Crystal & Space group & Case & experiment & Theory & Result \\
\hline
diamond-cubic Ge & No. 227 & - & volume = 22.63 Å³/atom (298 K, diffraction) & PET-OMAD-S (machine-learned potential) & volume 23 Å³ per atom \\
bcc Fe(001) surface & No. 229 & 17.0 Å thick layer & work function = 4.67 eV ((001) face) & DFT-PBEsol & work function 4.0 eV \\
Zn$_2$MgO$_3$ & No. 156 & nitrogen at the oxygen position (N$_\text{O}$) (next to 3 Mg and 1 Zn), 16.7% N-doped & - & DFT-r2SCAN & net spin moment of the cell 0.983 μB \\
ordered Ba$_{0.5}$Sr$_{0.5}$FI & No. 11 & - & - & DFT-PBEsol & energy of formation -2.9 eV per atom \\